orthorhombic CO$_2$ (carbon dioxide) (space group Cmce)
functional: r2SCAN+rVV10
atomic volume: 13.1 Å³/atom
experiment: CO2 (Pa-3): volume = 14.82 Å³/atom (150 K, diffraction)

PtPd3Ge4 (space group Pm)
functional: PET-MAD-S 1.6 (machine-learned potential)
atomic volume: 16.3 Å³/atom

Ca3CoO6 (space group Fm-3m)
functional: MACE-MPA-0 (machine-learned potential)
atomic volume: 12.6 Å³/atom

SrZn6 (space group P4/mmm)
functional: r2SCAN
remark: doubtful
atomic volume: 19.7 Å³/atom

rhombohedral BiGaMg$_2$O$_6$ (space group R3)
functional: PBEsol
atomic volume: 11.0 Å³/atom

SrMn3O4 (space group Cmmm)
functional: MACE-MPA-0 (machine-learned potential)
remark: without LO-TO splitting
highest-frequency Γ mode without LO–TO splitting: 497 cm⁻¹

monoclinic Co$_3$FeV$_2$ (space group C2), (001) plane strained biaxially by +1.5%
functional: PBEsol
longest Co–neighbour distance in the first coordination sphere: 2.656 Å
ε$_{zz}$ (z normal to the (001) plane): -1.077 %

tetragonal CoU$_2$C$_2$ (space group I4/mmm)
functional: r2SCAN
remark: without LO-TO splitting
highest-frequency Γ mode without LO–TO splitting: 680 cm⁻¹

tetragonal SnNb$_2$ (space group I4/mmm)
functional: PET-MAD-S 1.6 (machine-learned potential)
modulus of rigidity (Hill average): 65.97 GPa
Hill Young's modulus E$_H$: 172.2 GPa
C$_{11}$: 203.5 GPa
C$_{12}$: 115.5 GPa
C$_{13}$: 113.3 GPa
C$_{33}$: 237.0 GPa

AlBN2 (space group P3m1)
functional: evGW0@r2SCAN
calculated E$_g$^dir: 7.135 eV

double perovskite WCoBa$_2$O$_6$
functional: r2SCAN
compression modulus: 145 GPa

trigonal GaCo$_3$Fe$_2$ (space group P$\bar{3}$m1), (0001) plane strained biaxially by +2%
functional: MACE-MPA-0 (machine-learned potential)
atomic volume: 12.1 Å³/atom

triclinic ordered Ni$_5$Se$_{0.5}$S$_{3.5}$ (space group P1)
functional: PBEsol
E$_f$: -0.33 eV/atom

tetragonal AlGa$_3$In$_4$As$_8$ (space group P$\bar{4}$m2), under uniaxial strain of +3% in the [110] direction
functional: r2SCAN
total energy per atom referenced to zero strain: 4.812 meV atom⁻¹
tension-positive uniaxial stress: 2.077 GPa

C12H10P2Te2 (space group P1), at 6 GPa
functional: rVV10
remark: doubtful: the gap is so narrow that the bands may be inverted
hole effective mass m$_h$* harmonically averaged over directions: 0.467 m₀

Au2GeSe3 (space group Cmc21), +0.75% biaxial strain in the (100) plane
functional: r2SCAN+D3(BJ)
atomic volume: 25.7 Å³/atom